DFT results

| formula | method | spin moment of Os [μB] | experiment |
|---|---|---|---|
| orthorhombic perovskite NaOsO3 | HSE06+D3 | 1.22 | ordered moment 1 μB (perovskite, for Os) |